Calculated properties

crystal; symmetry; case; expt.; functional; remark; result
phenacite-type Ge3N4; -; +1% biaxial strain in (0001), no Poisson relaxation; -; SevenNet-0 (machine-learned potential); -; "total energy per atom referenced to zero strain 2.932 meV per atom; average of the two in-plane principal stresses (tension taken as positive) 3.621 GPa"
tetragonal HgPbSSe; P4/mmm, no. 123; -; -; r²SCAN; -; ΔHf -0.33 eV atom⁻¹
rhombohedral ordered In0.4Ga0.6Sb0.2As0.8; R3m, no. 160; -; -; PET-MAD-S 1.6 (machine-learned potential); -; "G_VRH 30.22 GPa; Young's modulus E in the Hill approximation 76.71 GPa; elastic constant C11 96.11 GPa; elastic constant C12 33.86 GPa; elastic constant C13 30.52 GPa; elastic constant C33 117.4 GPa"
tetragonal ordered EuS0.5Te0.5; P4/mmm, no. 123; -; -; PBEsol+U; -; net spin moment 3.50 Bohr magnetons per atom
tetragonal Ti2LaKO6; P4/mmm, no. 123; -; -; r²SCAN; -; theoretical energy band gap 2.27 eV
h-BN; P63/mmc; +2.25% shear strain between [11-20] and [1-100]; unstrained BN (hexagonal layered, P63/mmc): band gap 6.08 eV (two-photon excitation spectroscopy); HSE06@PBE; -; theoretical energy band gap 4.79 eV
rhombohedral ordered Cd0.5Zn0.5O; R3m, no. 160; under biaxial strain of +3% in the (10-10) plane; -; PBE; -; wavenumber of the lowest-lying optical phonon at the Brillouin zone centre (negative if imaginary) 63.35 cm^-1
trigonal GaScCu2O4; P-3m1, no. 164; -; -; r²SCAN; -; electron effective mass 0.49 m₀
monoclinic AlSc2YN4; Cm, no. 8; under biaxial strain of +1.5% in the (100) plane; -; LDA; doubtful: the gap is so narrow that the bands may be inverted; electron effective mass 0.26 m₀
orthorhombic Mn2Ba3O5; Immm, no. 71; -; -; PBE+U; -; mean atomic volume 17.5 Å3/atom
tetragonal Hf2LaNaO6; I-42m, no. 121; under biaxial strain of +2% in the (110) plane; -; PBE; -; theoretical direct gap Eg,dir 3.883 eV
orthorhombic WHfO4; Cmmm, no. 65; -; -; PBEsol; -; mean atomic volume 11.8 Å3/atom